First-principles data

Within vdW-DF3-opt1, perovskite LaO3Sc (-1.2% [010] uniaxial strain) is found to have a computed Eg^dir of 3.990 eV. Measurements on unstrained LaO3Sc (Pnma) find a band gap of 6.0 eV (onset of optical conductivity).
Cl2Cs2GeI2 (No. 139) was studied in r²SCAN, where its directional harmonic mean hole mass ⟨1/mh*⟩⁻¹ equals 0.383 m0.
HfNb2WN4 (Pmm2) was studied in PBEsol, where its θD^el equals 622.4 K.
AcInSe2 (No. 166) was studied in r²SCAN, where its static dielectric constant equals 28.6.